DFT results

KBaSb [F-43m] by HSE -> calculated lowest direct bandgap 1.94 eV
antimony telluroiodide [R3m] by HSE06+D3 -> calculated lowest direct bandgap 1.05 eV, volumetric mass density 6.14 g/cc, decomposition energy ΔE_d (compound minus competing phases) 21 meV atom⁻¹ [lab value: SbTeI (orthorhombic): density = 5.96 g/cm³ (X-ray density)]
PdGeS3 [C2/m] by HSE -> calculated lowest direct bandgap 2.42 eV
KNaTe2 [P6_3/mmc] by HSE -> calculated lowest direct bandgap 1.11 eV
RbKPdP2 [Cmcm] by HSE -> calculated lowest direct bandgap 1.99 eV
CsHoZnTe3 [Cmcm] by HSE (remark: 4f levels left out) -> calculated lowest direct bandgap 2.11 eV [lab value: band gap = 2.12 eV (orthorhombic, approximate)]
CdGa2Te4 [I-42m] by HSE -> calculated lowest direct bandgap 1.23 eV
marcasite-type iron diphosphide by HSE -> calculated lowest direct bandgap 2.05 eV
Ba2SeCl2 [P-3m1] by HSE -> calculated lowest direct bandgap 4.35 eV
wurtzite zinc sulfide by HSE -> calculated lowest direct bandgap 3.50 eV [lab value: band gap = 3.91 eV (2H, 2 K, gap at Gamma)]
NaCrSe2 [R-3m] by r²SCAN -> calculated lowest direct bandgap 1.48 eV
SrCaCu4O4 [I-4m2] by HSE -> calculated lowest direct bandgap 2.96 eV
cadmium tetraphosphide [P2_1/c] by HSE -> calculated lowest direct bandgap 1.12 eV [lab value: band gap = 0.91 eV]
stannous fluoride [P-42_1m] by r²SCAN -> calculated lowest direct bandgap 4.49 eV
K6(B3O6)(N3)3 [R32] by HSE -> calculated lowest direct bandgap 5.38 eV
CsPt2S3 [R-3m] by HSE -> calculated lowest direct bandgap 2.20 eV
LiSrMoN3 [Pna2_1] by HSE -> calculated lowest direct bandgap 3.59 eV
LiCdBS3 [Cc] by r²SCAN -> calculated lowest direct bandgap 3.54 eV
Na2ZnSiS4 [C2] by HSE -> calculated lowest direct bandgap 4.39 eV
CuZn2GaS4 [I-4] by r²SCAN -> calculated lowest direct bandgap 1.63 eV
CaBe2P2 [P-3m1] by HSE -> calculated lowest direct bandgap 2.16 eV, volumetric mass density 2.50 g/cc, decomposition energy ΔE_d (compound minus competing phases) -118 meV atom⁻¹
Ca3Zr2TiO9 [Pnma] by HSE -> calculated lowest direct bandgap 3.92 eV
Cs2SnF4 [Fmm2] by r²SCAN -> calculated lowest direct bandgap 3.89 eV
Rb2B2Se7 [C2/c] by r2SCAN+rVV10 -> calculated lowest direct bandgap 2.19 eV